| Formula | Symmetry | System | Functional | Remark | Result | measured |
|---|---|---|---|---|---|---|
| Rh₅Mg | R32 | - | r2SCAN+SOC | - | volume 14.0 Å³/atom | - |
| GaTlO₂Cl₂ | C2/c | - | DD-RSH-CAM+SOC | - | theoretical band gap Eg 4.14 eV | - |
| Ni₄CaAsP₂ | P4/mmm | - | PET-OMat-S (machine-learned potential) | - | GH 58.05 GPa; Hill-averaged Young's modulus 150.8 GPa; elastic stiffness c11 225.7 GPa; elastic stiffness c12 64.89 GPa; elastic stiffness c13 84.59 GPa; elastic stiffness c33 205.1 GPa | - |
| TaZr₂C₂ | C2/c | - | r2SCAN | - | average nearest-neighbor distance at the 4-coordinate Zr site 2.331 angstrom | - |
| Ti₂Ba₃S₆ | I4/mmm | -1% biaxial strain in the (001) plane | r2SCAN | doubtful | volume 25.5 Å³/atom | - |
| AlBP₂ | P4̄m2 | at 8 GPa | TPSSh | - | volume 14.9 Å³/atom | - |
| Zr₂La₂O₅Te₂ | I4/mmm | - | HSE06 | - | formation energy per atom -3.05 eV atom⁻¹ | - |
| Mg₂GeZnO₄ | Pmm2 | - | HSE06 | - | theoretical direct band gap 3.284 eV; hole effective mass (harmonic mean over directions) 0.773 m_e | - |
| Al₄CuIr₃ | P4/mmm | on the lattice of Co3CuAl4 | SevenNet-0 (machine-learned potential) | - | lowest optical phonon frequency at Γ (imaginary shown as negative) 70.50 cm⁻¹ | - |
| ordered Cd₀.₂Hg₀.₄Zn₀.₄Te | R3m | - | SevenNet-0 (machine-learned potential) | - | volume 33.7 Å³/atom | - |
| Ni₃AgCu₂O₆ | C2/m | - | OFR2 | doubtful: it includes the strain energy of another functional's geometry | excess enthalpy over a mechanical mixture of C2/m CuNiO₂ and C2/m AgNiO₂ 49.10 meV atom⁻¹ | - |
| NiCoSi₂ | P4mm | - | AM05 | - | formation energy per atom -0.60 eV atom⁻¹ | - |
| Sc3ZnAl2 | P4/mmm | +1.5% biaxial strain in the (110) plane | rSCAN | - | density of states within about 0.2 eV of the Fermi energy 0.506 states/eV per atom | - |
| Co₃MoSi₄ | R3 | - | PBEsol | - | formation energy per atom -0.52 eV atom⁻¹ | - |
| Al₂InB₂N₅ | Imm2 | -3% uniaxial strain along [001] | HSE06 | - | lowest optical phonon frequency at Γ (imaginary shown as negative) 144.2 cm⁻¹ | - |
| BiScSe₃ | P2₁/m | - | TASK | - | hole effective mass (harmonic mean over directions) 0.545 m_e | - |
| Hf2W3Pt | R-3m | - | PET-OMat-S (machine-learned potential) | - | lowest optical phonon frequency at Γ (imaginary shown as negative) 88.45 cm⁻¹ | - |
| Pt₂TiSe₆ | P3̄m1 | at 6 GPa | HSE06+D3(BJ) | - | density of states within about 0.2 eV of the Fermi energy 0.161 states/eV per atom | - |
| Ir₂GdSi₂ | I4/mmm | - | HSE06 | - | magnetic moment per atom 0.00 μ_B/atom | - |
| AuPS2 | Pm | +1% biaxial strain in the (100) plane | HSE06+D3 | - | theoretical direct band gap 1.646 eV; elastic strain energy 2.301 meV atom⁻¹; avg. in-plane stress (+ = tension) 1.216 GPa | - |
| Pt₃ZrS₈ | P3̄m1 | - | HSE06+D3(BJ) | - | theoretical band gap Eg 1.22 eV | - |
| Al₃Zn₂Ag | P2/m | - | PBEsol | - | volume 15.7 Å³/atom | - |
| coesite (SiO2) | C2/c | +1.2% biaxial strain in the (100) plane | non-SCC DFTB (tight binding) | - | elastic strain energy 1.909 meV atom⁻¹; avg. in-plane stress (+ = tension) 2.422 GPa | - |
| Zn₂MgN₂ | P3̄m1 | - | PBEsol on HSE06 bands + SOC | - | electron mobility averaged over all directions at 300 K 769.8 cm2/V·s; electron mobility in the ab plane at 300 K 740.2 cm2/V·s; c-axis electron mobility μn (300 K) 828.8 cm2/V·s; average in-plane electron mobility at 300 K (strain plane) 740.2 cm2/V·s; electron mobility μ⊥ (perpendicular to the strained plane, T = 300 K) 828.8 cm2/V·s | - |
| Mn2AlB2 MAB phase | Cmmm | +3% biaxial strain in the (001) plane, other dimensions held | r2SCAN | - | density of states within about 0.2 eV of the Fermi energy 0.715 states/eV per atom; near-EF spin polarization -46.67 %; largest single-site spin moment (m_max) 2.279 Bohr magnetons; elastic strain energy 32.48 meV atom⁻¹; avg. in-plane stress (+ = tension) -0.229 GPa | unstrained Mn2AlB2 (Cmmm): ordered moment = 0.71 μB (for Mn, 1.6 K, neutron powder diffraction) |
| Al₂InSc₃N₆ | P3m1 | - | PET-OMAD-S (machine-learned potential) | - | volume 10.4 Å³/atom | - |
| BaAg2GaSn | Imm2 | - | r2SCAN-L | - | theoretical band gap Eg 0.00 eV | - |
| AlZr₂Mg | P4/mmm | - | HSE06 | - | theoretical band gap Eg 0.00 eV | - |
| Sc₂CaTe₃ | P3̄m1 | - | HSE06 | - | density of states within about 0.2 eV of the Fermi energy 0.338 states/eV per atom | - |
| AgLiO₂ | C2/c | - | r2SCAN | - | CBM effective mass 1.07 m_e | - |
| La2TaNbSe8 | C2 | - | PET-OMAD-S (machine-learned potential) | - | volume 25.9 Å³/atom | - |
| Cu₂SbTe | Amm2 | - | HSE06 | - | formation energy per atom 0.00 eV atom⁻¹ | - |